Within r2SCAN, CuPt3 (space group P4/mmm, #123) is found to have a length of lattice vector a of 2.746 angstrom, a lattice parameter c of 7.631 angstrom, a density ρ of 18.72 g/cm^3, a mean nearest-neighbor separation of 2.669 angstrom and an average distance from Pt to its 12 nearest neighbors of 2.749 angstrom.
AlCaF6 (space group Fm-3m, #225) (uniaxial [111] strain of +1.5%) was studied in r2SCAN, where its length of lattice vector a equals 8.076 angstrom, its density ρ equals 2.284 g/cm^3, its mean nearest-neighbor separation equals 1.849 angstrom, its minimum distance from Ca to its nearest neighbors equals 2.246 angstrom, its longest Ca–X distance (X = first-shell neighbor) equals 2.246 angstrom and its avg. transverse strain εT equals -0.676 %.
NiCoGe2Si2 (space group R-3m, #166) was studied in r2SCAN, where its length of lattice vector a equals 3.866 angstrom, its lattice parameter c equals 19.11 angstrom, its density ρ equals 6.425 g/cm^3 and its mean nearest-neighbor separation equals 2.341 angstrom.
Within r2SCAN, CoIrSi2 (space group P2_1, #4) is found to have a length of lattice vector a of 4.560 angstrom, a length of lattice vector b of 4.599 angstrom, a lattice parameter c of 4.592 angstrom, a density ρ of 10.60 g/cm^3, a mean nearest-neighbor separation of 2.351 angstrom and an angle between the a and c axes of the conventional cell of 90.03 degrees.
Gd3MgO (space group R-3m, #166) was studied in PBEsol, where its length of lattice vector a equals 6.801 angstrom, its lattice parameter c equals 8.366 angstrom, its density ρ equals 7.612 g/cm^3 and its mean nearest-neighbor separation equals 2.606 angstrom.
Within r2SCAN, monoclinic NbAlO4 (ε_biax = -1% in the (001) plane) is found to have a length of lattice vector a of 12.01 angstrom, a length of lattice vector b of 3.729 angstrom, a lattice parameter c of 6.518 angstrom, a density ρ of 4.389 g/cm^3, a mean nearest-neighbor separation of 1.847 angstrom and a minimum distance from O to its nearest neighbors of 1.793 angstrom. In the lab, NbAlO4 (C2/m) shows a = 12.156, b = 3.735, c = 6.489 Å (X-ray powder diffraction, on the paper's own axes).
Within r2SCAN, SnMgF6 (space group C2/m, #12) (remark: doubtful: two programs disagree under PBEsol) is found to have a length of lattice vector a of 9.305 angstrom.
Pb2TlKBr6 (space group R3, #146) was studied in HSE06, where its length of lattice vector a equals 8.105 angstrom, its lattice parameter c equals 20.69 angstrom, its density ρ equals 4.814 g/cm^3 and its mean nearest-neighbor separation equals 3.096 angstrom.